{"formula": "an intermediate of the gas-phase ligand exchange ZrF4 + Al(CH3)2Cl → ZrClF3 + Al(CH3)2F", "case": "singlet, with both the old and the new bonds", "xc": "ωB97X-D3(BJ)", "entropy at 298 K and 1 bar relative to the separated reactants [J/(mol K)]": -163.3, "total Hirshfeld charge on the first reactant's atoms [e]": -0.07}
{"formula": "pristine (110) facet of Mo", "case": "ordered monolayer of the carboxylic acid C11H5F17O2 (R-COOH → RCOO* + ½ H2, R = 1H,1H,2H,2H-perfluorodecyl), 2.38 molecules per nm², 1 per cell", "xc": "optB88-vdW on rev-vdW-DF2 geometries", "remark": "not checked against measurements; noisy by about 0.05 eV", "work function of the uncoated surface [eV]": 4.85}
{"formula": "Mo_i (intralayer) in free-standing monolayer 2H-WSe2", "xc": "dielectric-dependent range-separated hybrid r2SCAN", "most stable charge with Fermi level in mid gap [e]": 0.00, "highest stable charge [e]": 2, "lowest stable charge [e]": -1}
{"formula": "ditantalum silicide", "sg": "#140", "case": "Ta_Si–Si_i defect pair, lowest such form found", "xc": "r2SCAN + dilute-defect thermodynamics", "remark": "not checked against measurements", "effective (Arrhenius) formation energy at 300 °C (stoichiometric crystal) [eV]": 7.52, "effective (Arrhenius) formation energy at 300 °C (0.2 at.% excess Si) [eV]": 8.43, "effective (Arrhenius) formation energy at 300 °C (0.2 at.% excess Ta) [eV]": 6.31}
{"formula": "dissociative ionization of gaseous GeH2F into GeHF + H⁺ + 2 e⁻ by electron impact", "xc": "ωB97M-V//ωB97X-D3(BJ)", "remark": "not checked against measurements", "thermochemical threshold energy at 0 K [eV]": 15.22}
{"formula": "pseudomorphic Hf on V(100)", "case": "3 monolayers", "xc": "r2SCAN+rVV10", "remark": "the slab's magnetism may be an artefact", "work function [eV]": 4.24, "shortest distance from the first layer to substrate V [Å]": 2.85, "magnitude of the top layer's Hirshfeld spin moment per atom [μB]": 0.43, "top layer's d-band centre relative to the Fermi level [eV]": 1.73}
{"formula": "cubic boron arsenide", "sg": "#216", "case": "phosphorus replacing boron (P_B)", "xc": "r2SCAN meta-GGA", "distance from the P atom to its nearest neighbour, As (charge +2) [Å]": 2.26, "displacement of the P atom from the lattice site (charge +2) [Å]": 0.03, "distance from the P atom to its nearest neighbour, As (charge +1) [Å]": 2.27, "displacement of the P atom from the lattice site (charge +1) [Å]": 0.05}
{"formula": "a-In–Ga–Zn–O with cation ratio In:Ga:Zn = 2:1:2", "case": "O atom (bonded to 2 Ga and 1 Zn; 3.81 Å from the defect) at interstitial H (charge -1; as H on metal; nearest metals Zn at 1.7 Å, Zn at 1.7 Å, In at 2.7 Å, In at 3.2 Å and Zn at 3.4 Å)", "xc": "r2SCAN meta-GGA", "remark": "not checked against measurements; a learned potential made the glass; usually not the lowest form at this charge; without the cell's charged background, about 0.2 eV higher per unit of positive charge; with the core hole its sign may differ", "initial-state O 1s binding-energy shift (relative to its element's mean in the defect-free film) [eV]": -0.20, "initial-state O 1s binding-energy shift (relative to the same atom without the defect) [eV]": -0.11}
{"formula": "free pair of neutral iron and rhodium atoms", "case": "lowest electronic state found, relative to the separate atoms", "xc": "scalar-relativistic LDA", "remark": "not checked against measurements", "interaction energy (0.25 Å apart) [eV]": 11795.8, "interaction energy (0.3 Å apart) [eV]": 7558.1, "interaction energy (0.35 Å apart) [eV]": 5070.0, "interaction energy (0.4 Å apart) [eV]": 3521.4, "interaction energy (0.45 Å apart) [eV]": 2512.8, "interaction energy (0.5 Å apart) [eV]": 1843.4}
{"formula": "Cl substituting for Si at the coincidence interface of B20 CoSi(001) with Ti(0001)", "case": "one solute atom per 1.15 nm², matched at 6:15 surface cells, rotated by 0°, Ti strained by 3.4% and -0.5%", "xc": "DFT (PBEsol)", "remark": "not checked against measurements; an idealized interface, with no sites tried inside the Ti; the partner has distorted; a lower structure may exist; a lower, rearranged form isn't counted; the interface was relaxed in a higher electronic state; the solute relaxes over 1 Å off that site", "segregation energy from a substitutional site in bulk CoSi (negative if bound) (most stable site) [eV]": -3.41}
{"formula": "crystalline SiO2 in the α-cristobalite form, (101) face, with 4.9 F atoms/nm²", "case": "etch step (*O)SiF3 + *Si-F → *O-*Si + SiF4(g) (SiF4 leaving, with a neighbour's F; once the site has reacted with 2 HF), 1.63 nm² cell", "xc": "ωB97M-V//r2SCAN+rVV10 with a CCSD(T) cluster correction", "remark": "r2SCAN+rVV10 missed its lab check on barriers; a lower path may exist", "activation barrier [eV]": 3.18, "reverse barrier (from the adsorbed products) [eV]": 0.49}
{"formula": "adsorbed Ag cluster of size n = 5 on Ru(0001)", "case": "unreacted with the surface", "xc": "RPBE", "remark": "the same calculation in r2SCAN+rVV10 missed its lab check", "energy of the heaped or upright form less the flat-lying form [eV]": 0.49}
{"formula": "oxygen vacancy in amorphous InGaZnO4 (cooling rate 270 K/ps)", "case": "168-atom sample no. 6, Fermi level at the conduction band minimum, against ½O2", "xc": "HISS", "remark": "a learned potential made the glass; not checked against measurements", "formation energy at the most stable site (charge +2) [eV]": 2.82, "formation energy at the most stable site (charge 0) [eV]": 2.57}
{"formula": "Al-terminated CsCl-type NiAl(100) with one adsorbed O atom per cell", "case": "131 Å² surface cell", "xc": "r2SCAN + Boltzmann transport", "remark": "this method missed its lab check on pure metals", "diffuseness 1 - p of electron scattering (share of drift momentum lost, 0 if specular)": 0.236, "added resistivity times thickness per surface of a thick film [μΩ cm nm]": 2.68, "diffuse-scattering cross-section per defect [Å²]": 28.0, "rise in resistivity times thickness over the clean surface's, scaled to one defect per nm² [μΩ cm nm]": 3.18}
{"formula": "C", "sg": "Fd-3m", "case": "Hg on C's site, in its lowest form at each charge", "xc": "HSE06 hybrid DFT", "change in formation energy at a hydrostatic volume change of -1.5% (charge -1, Fermi level at the valence band top) [meV]": 759, "change in formation energy at a hydrostatic volume change of +1.5% (charge -1, Fermi level at the valence band top) [meV]": -740, "change in formation energy at -2% biaxial strain in the (001) plane in the most favourable orientation (charge -1, Fermi level at the valence band top) [meV]": 1550, "change in formation energy at +2% biaxial strain in the (001) plane in the most favourable orientation (charge -1, Fermi level at the valence band top) [meV]": -2159, "change in formation energy at -1% strain under uniaxial stress along [110] in the most favourable orientation (charge -1, Fermi level at the valence band top) [meV]": 303, "change in formation energy at +1% strain under uniaxial stress along [110] in the most favourable orientation (charge -1, Fermi level at the valence band top) [meV]": -544}
{"formula": "the reaction SiHCH3* → CH3* + SiH* on Si-terminated hexagonal MoSi2(10-11)", "xc": "r2SCAN+rVV10//rev-vdW-DF2", "remark": "the same calculation in rev-vdW-DF2 missed its lab check", "activation barrier from the adsorbed reactant [eV]": 1.11}
{"formula": "pristine rhodium (111) substrate", "case": "surface Rh atom (bonded to 9 Rh, and to Zn of the adsorbate; level with the adsorbate-free surface's top heavy atom; one of 3 alike) beside the adsorbed product of the step ZnEt2 → ZnEt* + Et*, coverage 1.01 per nm²", "xc": "r2SCAN on r2SCAN+rVV10 geometries", "remark": "the product may have lower forms", "Bader charge of Rh (ground state) [e]": -0.12, "Bader charge of Rh (with the core hole, counting its charge) [e]": -0.22}
{"formula": "gas-phase reaction ZnCl2(thf) → ZnCl2 + THF", "case": "thf: tetrahydrofuran", "xc": "r2SCAN-D4//PBE0-D3(BJ)", "remark": "not checked against measurements", "bond dissociation enthalpy at 298 K [kJ/mol]": 74.5}
{"formula": "dissociative ionization of gaseous PbOCl2 into PbCl2 + O⁺ + 2 e⁻ by electron impact", "xc": "PBE0-D3(BJ)//ωB97X-D3(BJ)", "remark": "not checked against measurements", "thermochemical threshold energy at 0 K [eV]": 14.66}
{"formula": "NO adsorbed on W(110)", "xc": "r2SCAN+rVV10//rev-vdW-DF2", "remark": "the same calculation in rev-vdW-DF2 missed its lab check; some starts fell apart, so it may be short-lived", "adsorption energy (negative if bound) [eV]": -3.95, "formation energy (against NH3(g), H2O(g) and H2(g)) [eV]": 0.51}
{"formula": "a-In–Ga–Zn–O with cation ratio In:Ga:Zn = 5:1:3", "case": "In atom (bonded to 6 O at 2.07 to 2.31 Å), defect-free, quenched sample 3", "xc": "LAK on r2SCAN geometries", "remark": "such values missed their lab check, which had only other elements; a learned potential made the glass", "quadrupole coupling C_Q of ¹¹⁵In [MHz]": 252}
{"formula": "CH3F adsorbate on the Co/Si-terminated CoSi(100) facet", "xc": "r2SCAN+rVV10//rev-vdW-DF2", "remark": "the same calculation in rev-vdW-DF2 missed its lab check on binding energies; the slab's lower magnetic state isn't used", "harmonic free energy of adsorption at 10 Pa (200 °C) [eV]": 0.57, "harmonic free energy of adsorption at 10 Pa (300 °C) [eV]": 0.77, "harmonic free energy of adsorption at 10 Pa (400 °C) [eV]": 0.97}
{"formula": "tantalum", "sg": "#229", "case": "(112) coherent twin boundary, after sliding sideways from the ideal structure, under 3% tensile strain along the plane's normal, counting the work against that constant stress", "xc": "r2SCAN meta-GGA", "remark": "rough", "expansion normal to the fault [Å]": 0.05}
{"formula": "interstitial O in amorphous In-Ga-O with an In/Ga atomic ratio of 1/2", "case": "at a site where it rests at charge 0 as a peroxide ion, with O bonded to Ga at 1.95 Å, In at 2.31 Å, In at 2.54 Å, and O bonded to In at 2.19 Å, In at 2.22 Å, In at 2.49 Å, Fermi level at the conduction band minimum, against ½O2", "xc": "DD-PBE0", "remark": "a learned potential made the glass; not checked against measurements, and a related check on crystals missed; one site in one model", "formation energy (charge 0) [eV]": 1.05, "formation energy (charge -2) [eV]": -2.65}
{"formula": "a-In–Ga–Zn–O with cation ratio In:Ga:Zn = 1:3:2", "case": "Zn atom (bonded to 4 O at 1.87 to 2.17 Å), defect-free, quenched sample 3", "xc": "LAK on r2SCAN geometries", "remark": "such values missed their lab check; a learned potential made the glass", "quadrupole coupling C_Q of ⁶⁷Zn [MHz]": 28.7}
{"formula": "bond scission in SiFCH3* giving CH3* and SiF* on C49-TiSi2(021) terminated by Si atoms (lattice constants a < c < b)", "xc": "harmonic transition-state theory on rev-vdW-DF2", "remark": "this method missed its lab check on barriers", "log10 of the forward rate constant in s⁻¹ (200 °C)": 0.1, "log10 of the forward rate constant in s⁻¹ (300 °C)": 2.2, "log10 of the forward rate constant in s⁻¹ (400 °C)": 3.7, "log10 of the backward rate constant in s⁻¹ (300 °C, per site at unit coverages)": -1.3}
{"formula": "wurtzite-structure Al0.83Sc0.17N with 12.5% of its cation sites occupied by Gd", "case": "stress-free, one quasi-random Al34Sc8Gd6N48 cell", "xc": "r2SCAN+rVV10", "longitudinal sound speed along c at open circuit [km/s]": 8.09}
{"formula": "gaseous CClI2⁻", "case": "anion of: chlorodiiodomethyl radical", "xc": "ωB97M-V//ωB97X-D3(BJ)", "ground-state spin multiplicity": 1}
{"formula": "tetragonal BaTiO3", "sg": "P4mm", "case": "La on Ba's site", "xc": "HSE06 hybrid DFT", "remark": "the perfect host is probably unstable at 0 K; a further charge may be stable; this method missed its lab check", "highest stable charge [e]": 1, "lowest stable charge [e]": 0.00}
{"formula": "CF2 adsorbed on bare bixbyite-structured In2O3(111)", "case": "coverage 0.56 per nm², intact", "xc": "r2SCAN+rVV10", "remark": "not checked against measurements; electrons probably enter the slab's conduction band, so it's sensitive to the cell and method; a lower structure may have been missed; a bond of the surface opens", "adsorption energy (negative if bound) [eV]": -3.12}
{"formula": "removal of one neutral oxygen atom from gaseous WO3⁻ to leave WO2⁻", "xc": "ωB97M-V//ωB97X-D3(BJ)", "remark": "not checked against measurements", "dissociation energy at 0 K [eV]": 7.42}
{"formula": "L12 HfIr3", "xc": "DFT (PBEsol)", "lattice constant a [Å]": 3.9237, "experiment": "a = 3.933 Å"}